When Nb2SnTi (space group P42/mmc, #131) is calculated with r2SCAN meta-GGA, the bare conduction-electron plasma energy Ep is 3.51 eV, the minimum Drude plasma frequency over polarization directions is 3.46 eV, the lowest plasmon energy is 18.45 eV, the LSPR quality factor −ε′/ε″ (λ = 633 nm) is 0.10, the solar-weighted absorptance of an optically thick sample is 40 % and the daylight transmittance of a 10 nm film is 21 %.
We ran r2SCAN meta-GGA on Fe5HfTa4 (space group P4/mmm, #123) and found that its abs. cross section per particle volume (small sphere in water, 400–700 nm) is 10 μm²/μm³ and its abs. cross section per particle volume (small sphere in water, 700–1350 nm) is 5.0 μm²/μm³.
When LaSc5Zn4 (space group P4/mmm, #123) is calculated with r2SCAN meta-GGA, the R(450 nm) is 52 %, the R(550 nm) is 55 %, the R(633 nm) is 56 % and the R(650 nm) is 56 %.
We ran r2SCAN+rVV10 on C6H2N14O4 (space group P21/c, #14) and found that its DOS effective mass md* of the conduction band is 6.9 mₑ, its conduction band effective density of states Nc at room temperature is 4.5e+20 cm⁻³, its energy difference between the first and second conduction bands is 0.00 eV, its effective mass (holes) is 4.2 mₑ, its mdh* is 3.4 mₑ and its effective density of states in the valence band at room temperature is 1.6e+20 cm⁻³.
When La2Pd4SbSn3 (space group P-4m2, #115) is calculated with r2SCAN meta-GGA, the La 5d partial density of states at the Fermi level per eV per La atom is 0.86, the La 4f partial density of states at the Fermi level per eV per La atom is 0.12, the Pd 4d partial density of states at the Fermi level per eV per Pd atom is 0.29, the Sn 5s partial density of states at the Fermi level per eV per Sn atom is 0.075, the Sn 5p partial density of states at the Fermi level per eV per Sn atom is 0.53 and the Sb 5s partial density of states at the Fermi level per eV per Sb atom is 0.095.
When K4CdZnGe2 (space group C2/m) is calculated with r2SCAN meta-GGA, the conduction-band effective mass is 0.63 mₑ.
When ClCsNpTe2 (space group P21/m, #11) is calculated with r2SCAN+rVV10 shifted to the HSE06 gap, the refractive index nearly perpendicular to (100) at a wavelength of 589 nm is 2.19, the n(589 nm) at 29° from c is 2.70 and the principal refractive index at 589 nm (28° from b) is 2.88.
We ran r2SCAN meta-GGA on the 121Sb nuclear gamma resonance (NGR) spectrum of Sb7SiZr4 (space group Pm, #6) and found that its ⟨δ⟩ relative to InSb is 0.19 mm/s.
We ran r2SCAN+rVV10 on CNiSr (space group P4/nmm, #129) and found that its N(EF) is 0.45 per eV per atom.
We ran r2SCAN+rVV10 on InSSe (space group P21/c, #14) and found that its average In Bader charge is 1.30 e, its average Se Bader charge is -0.38 e and its average S Bader charge is -0.92 e.
When SnWO4 (space group P21/c) is calculated with r2SCAN meta-GGA, the G-modulus is 29.5 GPa, the elastic modulus (E) is 75.7 GPa, the Poisson ratio is 0.28, the ρ is 6.94 g/cm³, the K is 55.3 GPa and the elastic anisotropy (universal index) is 0.88. Measurements on SnWO4 (Pnna) find a bulk modulus of 73.6 GPa (synchrotron powder XRD in a diamond-anvil cell).
When F6HfMn (space group R-3, #148) is calculated with r2SCAN+U, the magnetic moment per atom is 0.00 μB/atom.